Computed values

A 2D sheet of rhombohedral BiSbSeTe2 (R3m, no. 160) (1 ML) was studied in r²SCAN+D3(BJ) (remark: doubtful), where its electron affinity χ equals 4.24 eV. the rhombohedral InGaAsSb(11-20) surface (R3m, no. 160) (6.6 Å thick layer) was studied in LDA, where its electron affinity χ equals 4.69 eV. the 2H-GaP(10-10) surface (13.5 Å thick layer) was studied in revPBE, where its electron affinity χ equals 3.65 eV. In experiments on GaP (cubic, F-43m), the electron affinity is 4 eV. Within PBEsol, the monoclinic Cd4SSe3(010) surface (Cm, no. 8) (4.3 Å thick layer) is found to have an electron affinity χ of 3.75 eV. Within HSE06@PBE, the rhombohedral Li2BiNbO6(11-20) surface (R-3, no. 148) (10.3 Å thick layer) is found to have an electron affinity χ of 5.84 eV. The (11-20) surface of GaAl4Sb5 (R3m) (8.7 Å film) was studied in BLYP+D3, where its electron affinity χ equals 3.46 eV. the orthorhombic TiSiO4(010) surface (Cmmm, no. 65) (12.7 Å thick layer) was studied in PBE, where its electron affinity χ equals 6.48 eV. A 2D sheet of epsilon-GaTe (2-layer) was studied in LDA (remark: doubtful), where its electron affinity χ equals 4.15 eV. Within PBE, the monoclinic Ge2Si3(001) surface (C2/m, no. 12) (slab thickness 5.4 Å, H-passivated) is found to have an electron affinity χ of 3.16 eV. A 2D sheet of rhombohedral SnBi2Se2Te2 (R3m, no. 160) (1 ML) was studied in rev-vdW-DF2 (remark: doubtful), where its electron affinity χ equals 4.44 eV. A 2D sheet of trigonal BeCl2 (P-3m1, no. 164) (3-layer) was studied in HSE06, where its electron affinity χ equals 1.19 eV. Within r2SCAN, the monoclinic HfTiO4(001) surface (C2/m, no. 12) (6.5 Å thick layer) is found to have an electron affinity χ of 3.23 eV. Within HSE06, a 2D sheet of rhombohedral In2S3 (R-3m, no. 166) (1 ML) is found to have an electron affinity χ of 5.55 eV. Within r2SCAN, the rhombohedral InGa2Al2As5(11-20) surface (R3m, no. 160) (8.2 Å thick layer) is found to have an electron affinity χ of 3.95 eV. Within MS2, a 2D sheet of rhombohedral PbZnSe2 (R3m, no. 160) (4-layer) is found to have an electron affinity χ of 4.73 eV. the tetragonal PbWO4(001) surface (8.7 Å thick layer) was studied in HSE06@PBE, where its electron affinity χ equals 3.34 eV. the trigonal In2GaAs3(11-20) surface (P3m1, no. 156) (8.4 Å thick layer) was studied in PBEsol, where its electron affinity χ equals 4.00 eV. Within LDA, the trigonal B4N2PAs(11-20) surface (P3m1, no. 156) (7.4 Å thick layer) (remark: doubtful: the cells may differ in a second way, such as a distortion that only some of them made, so their differences needn't come from the stated change) is found to have an electron affinity χ of 4.22 eV. Within r2SCAN, the trigonal LiCuClBr(11-20) surface (P3m1, no. 156) (9.7 Å thick layer) is found to have an electron affinity χ of 2.79 eV. Within HSE06@PBE, a 2D sheet of TlF-II (1 ML) is found to have an electron affinity χ of 2.02 eV. Within PBEsol, a 2D sheet of Sb2Se3 is found to have an electron affinity χ of 4.45 eV. the PbSb2O6-type SrSb2O6(11-20) surface (P-31m, no. 162) (10.7 Å thick layer) was studied in PBE, where its electron affinity χ equals 5.11 eV. A 2D sheet of orthorhombic SnSe (Pnma, no. 62) (1 ML) was studied in LDA, where its electron affinity χ equals 3.76 eV. When SnSe (orthorhombic (GeS-type, Pnma)) is measured, the electron affinity is 4.03 eV ((100) face, photoemission plus optical absorption). Within PBE, a film, in (110) orientation, of AlAs (thickness t ≈ 12 Å) is found to have an electron affinity χ of 4.29 eV.